Compound	Space group	System	Method	Remark	Electron effective mass [electron masses]	lab value
zinc selenide (ZnSe)	-	+2% [001] uniaxial strain	DFT-PBE	-	0.08	unstrained ZnSe (F-43m): electron mass 0.13 m_e
rock-salt CaO	Fm-3m	at 4 GPa	DFT-PBEsol	-	0.54	CaO (phase not stated) at ambient pressure: electron mass 0.68 m_e (700 to 800 K, polaron, Hall mobility)
delafossite copper scandium oxide	R-3m	-	DFT (r2SCAN)	-	0.67	-
BaCu2Se2	I4/mmm	-	r²SCAN+SOC	-	0.26	-
half-Heusler titanium nickel tin	-	2.5 GPa	WC	-	0.76	TiNiSn (half-Heusler, F-43m): electron mass 1.9 m_e (polycrystal, 1.3e+19 carriers per cm³, 298 K, density-of-states, derived from Seebeck coefficient and carrier density, minor Ti6Sn5 and Sn phases, Seebeck and Hall)
B2NP	P-4m2	biaxially strained by -1.5% in the (001) plane, cell otherwise fixed	GFN1-xTB (tight binding)	-	0.94	-
CaMgS2	P4/mmm	-	DFT-PBEsol	-	0.33	-
BaAlGeH	P3m1	(0001)-plane biaxial strain: +2%	DFT-PBE	-	0.25	-
rock-salt CsBr	Fm-3m	-	DFT-PBEsol	-	0.37	-
Al2InN3	P-3m1	-	SCAN	doubtful	0.37	-
rock-salt SrO	Fm-3m	+2.25% biaxial strain in the (001) plane	DFT (LDA)	-	0.50	unstrained SrO (Fm-3m): electron mass 0.77 m_e (polaron, Hall mobility)
Li4HCl3	Pm-3m	-	r²SCAN+rVV10	-	0.52	-
chalcopyrite-type LiPN2	-	-	DFT (r2SCAN)	-	0.44	-
B2PSb	R3m	uniaxial ε_[0001] = +3%, ε_⊥ = 0	PBE+D3(BJ)	doubtful: the gap is so narrow that the bands may be inverted	0.32	-
K2NiF4-type cesium tetrachlorocadmate	I4/mmm	-	DFT (r2SCAN)	-	0.51	-
ordered Sc0.5In0.5N	R-3m	-	DFT-PBEsol	-	0.69	-
Li4H3I	Pm-3m	-	vdW-DF-cx	-	0.57	-
cubic potassium antimonide	-	-	DFT (r2SCAN)	-	0.16	-
TiSi3C4	P-4m2	(001)-plane biaxial strain: -2%	GFN1-xTB (tight binding)	doubtful	6.11	-
zinc-blende ZnS	F-43m	-	DFT-PBE	-	0.18	electron mass 0.2 m_e (infrared cyclotron resonance in pulsed fields)
OsAs2	Pnnm	in the FeAs2 lattice	DFT-PBE	-	0.59	-
Sc2GaAlN4	R3m	-	PW91	-	0.38	-
GePbC2	P-4m2	-	DFT-PBEsol	-	0.06	-
half-Heusler TiPdGe	-	-	WC	-	1.13	-
strontium sulfide (SrS)	Fm-3m	in the BaS lattice	rev-vdW-DF2	-	0.47	-
TiSiC2	P3m1	-	DFT-PBEsol	doubtful	0.26	-
cubic rubidium selenide	-	(001)-plane biaxial strain: -1.2%	DFT-PBEsol	-	0.31	-
c-boron nitride	-	-2.4% [110] uniaxial strain	non-SCC DFTB (tight binding)	-	0.50	-
lithium fluoride (LiF)	-	+1% [001] uniaxial strain	WC	-	0.88	-
Ga2AlN3	P3m1	-	DFT-PBEsol	-	0.20	-
zinc-blende BP	F-43m	at 3 GPa	DFT-PBEsol	-	0.31	BP (zincblende, F-43m) at ambient pressure: electron mass 0.67 m_e (300 K)
GaBPSb	P3m1	-	DFT-PBEsol	-	0.37	-